Calculated properties

Within ωB97X, trigonal AlB$_2$N$_2$P (P3m1) (at 6 GPa) is found to have a calculated minimum direct band gap of 6.767 eV.
Within HSE06, monoclinic PtSe$_4$Sn (C2/m) is found to have a calculated minimum direct band gap of 1.623 eV.
Within PBEsol, tetragonal In$_2$LaPdPt (P4/nmm) (+1.5% shear strain between [110] and [001]) is found to have an elastic strain energy of 0.469 meV atom⁻¹ and a shearing stress (τ) of 0.434 GPa.
triclinic Au$_2$Mo$_2$O$_7$ (P$\bar{1}$) was studied in HSE06, where its calculated minimum direct band gap equals 2.003 eV and its hole effective mass (harmonic mean over directions) equals 2.226 m₀.
Hf2Co3Ge (P63/mmc) was studied in HSE06 (remark: doubtful: it includes the strain energy of another functional's geometry), where its E$_{form}$ equals -0.18 eV/atom.
rhombohedral At$_2$ClY (R3m) was studied in r2SCAN+D3(BJ), where its effective mass of electrons equals 0.67 m₀.
Within r²SCAN, monoclinic Al$_8$NbTi$_3$ (Cm) (+1% uniaxial strain along [010]) is found to have a volume of 15.8 Å³ per atom.
NbMo2Se4Te2 (P3m1) was studied in TM, where its DOS within ~0.2 eV of E$_F$ equals 0.376 states/eV per atom, its spin polarization around the Fermi energy equals -5.75 % and its max. atomic spin moment m$_s$ equals 0.306 μB.
Within SevenNet-l3i5 (machine-learned potential), tetragonal Au$_3$CeLi$_2$ (P4/mmm) is found to have a c$_{44}$ of 29.57 GPa and a Poisson's ratio from the Hill-averaged bulk and shear moduli of 0.370.
triclinic C$_{18}$H$_{12}$N$_4$ (P$\bar{1}$) (+3% biaxial strain in the (001) plane, other dimensions held) was studied in vdW-DF2 (remark: doubtful), where its effective mass of electrons equals 1.73 m₀.
Ti3Fe2Pd (P4/mmm) was studied in HSE06, where its DOS within ~0.2 eV of E$_F$ equals 0.255 states/eV per atom.
Within MACE-MPA-0 (machine-learned potential), cubic CoIrMnSn (F$\bar{4}$3m) is found to have an isotropic shear modulus μ (Hill approximation) of 44.81 GPa, an aggregate Young's modulus Y (VRH) of 124.5 GPa, a c$_{11}$ of 202.0 GPa, a c$_{12}$ of 181.5 GPa, a c$_{44}$ of 105.2 GPa and a Poisson's ratio from the Hill-averaged bulk and shear moduli of 0.390.
In experiments on FePt (P4/mmm), the formation enthalpy is -46 kJ/mol (high-temperature direct synthesis calorimetry). Within SCAN+rVV10, FePt (Pm-3m) (remark: not the ground state) is found to have an E$_{form}$ of -0.28 eV/atom.
CaGeTe2 (Fd-3m) was studied in PET-OMat-S (machine-learned potential), where its volume equals 30.3 Å³ per atom.
TiMnPtAl (F-43m) was studied in PET-OMat-S (machine-learned potential) (remark: without LO-TO splitting), where its maximum zone-center phonon frequency (no LO-TO splitting) equals 316 cm⁻¹.
Within HSE06, tetragonal Ba$_2$BiI (P4/mmm) (remark: doubtful: it includes the strain energy of another functional's geometry) is found to have an E$_{form}$ of -1.47 eV/atom.
hexagonal AlMnPt (P6$_3$/mmc) was studied in BEEF-vdW, where its volume equals 15.1 Å³ per atom.
rhombohedral Al$_2$O$_6$PbZr (R3) (R3 order with 23% unlike pairs) was studied in r²SCAN, where its E$_{form}$ equals -2.84 eV/atom.
In the lab, unstrained Cu2O (Pn-3m) shows a hole mass of 0.7 m_e. Within r²SCAN, cuprite (cuprous oxide) (+2.25% shear strain between [110] and [001]) is found to have a hole effective mass (harmonic mean over directions) of 0.419 m₀, an elastic strain energy of 0.134 meV atom⁻¹ and a shearing stress (τ) of 0.149 GPa.
Within HSE06, rhombohedral Mg$_2$O$_6$SiZr (R3) is found to have a calculated minimum direct band gap of 6.574 eV.
Within GAM, trigonal CrGe$_4$TaTi$_4$ (P3m1) (remark: doubtful: it includes the strain energy of another functional's geometry) is found to have an E$_{form}$ of 0.50 eV/atom.
Within SevenNet-0 (machine-learned potential), rhombohedral BiLaO$_6$PbZr (R3) is found to have an isotropic shear modulus μ (Hill approximation) of 23.43 GPa, an aggregate Young's modulus Y (VRH) of 62.60 GPa, a c$_{11}$ of 151.5 GPa, a c$_{12}$ of 92.23 GPa, a c$_{13}$ of 40.23 GPa and a c$_{33}$ of 50.53 GPa.
Within r2SCAN+rVV10, tetragonal Al$_2$Ga$_2$InP$_5$ (I$\bar{4}$m2) is found to have a hole effective mass (harmonic mean over directions) of 0.298 m₀.
As measured, unstrained PtAl2 (Fm-3m) has a volume of 17.20 Å³/atom (diffraction). CaF2-type platinum dialuminide (-1% uniaxial strain along [111]) was studied in EAM (force field), where its volume equals 16.9 Å³ per atom.
trigonal C$_3$Hf$_5$TaV (P3m1) was studied in r²SCAN, where its lattice constant a equals 3.210 angstrom, its cell parameter along the c axis equals 18.00 angstrom, its calculated density equals 11.99 g/cc, its average distance from each atom to its closest neighbor equals 2.336 angstrom, its shortest C–neighbor distance in the first coordination shell equals 2.163 angstrom and its maximum first-shell bond length around carbon equals 2.325 angstrom.
BaSrSnO4 (Cmcm) was studied in r²SCAN, where its effective mass of electrons equals 0.38 m₀.
Within PBEsol, AgSbF6 (Fm-3m) (remark: doubtful) is found to have a hole effective mass (harmonic mean over directions) of 2.283 m₀.
LiLa2AgO2S2 (P-4m2) was studied in HLE17 (remark: doubtful), where its effective mass of electrons equals 5.61 m₀.
rhombohedral Al$_4$Rh$_3$ (R$\bar{3}$m) was studied in HSE06, where its DOS within ~0.2 eV of E$_F$ equals 0.388 states/eV per atom.
Y2PdGe (P21/m) was studied in PBEsol, where its volume equals 22.2 Å³ per atom.
Within r²SCAN, trigonal Al$_2$Hf$_2$Ni$_3$Pd (P3m1) is found to have a DOS within ~0.2 eV of E$_F$ of 0.565 states/eV per atom.
Pd3In2Sn3 (R-3m) was studied in r²SCAN, where its DOS within ~0.2 eV of E$_F$ equals 0.343 states/eV per atom.